First-principles data

crystal & space group & functional & result & measured \\
\hline
AuCu3-type YSn3 & Pm-3m & PBE & resistivity times mean free path, ρλ (mean over directions) 9.392 10⁻¹⁶ Ω m²; Poisson's ratio (Hill average) 0.364; longitudinal speed of sound in a polycrystal 3.375 km/s; transverse speed of sound in a polycrystal 1.560 km/s; elastic Debye temperature 175.8 K & Debye temperature 210 K (calorimetric) \\
Al$_{3}$Cu$_{2}$Co & P4/mmm, tetragonal & PBEsol & resistivity times mean free path, ρλ (mean over directions) 11.27 10⁻¹⁶ Ω m²; resistivity times mean free path, ρλ (in the basal plane) 11.56 10⁻¹⁶ Ω m²; resistivity times mean free path, ρλ (along c) 10.73 10⁻¹⁶ Ω m² & - \\
ThCr2Si2-type Co$_{2}$LaP$_{2}$ & - & PBE & resistivity times mean free path, ρλ (mean over directions) 13.60 10⁻¹⁶ Ω m²; resistivity times mean free path, ρλ (in the basal plane) 13.62 10⁻¹⁶ Ω m²; resistivity times mean free path, ρλ (along c) 13.55 10⁻¹⁶ Ω m² & - \\
CoAl2 & P-3m1 & PBEsol & resistivity times mean free path, ρλ (mean over directions) 8.717 10⁻¹⁶ Ω m²; resistivity times mean free path, ρλ (in the basal plane) 9.367 10⁻¹⁶ Ω m²; resistivity times mean free path, ρλ (along c) 7.655 10⁻¹⁶ Ω m² & - \\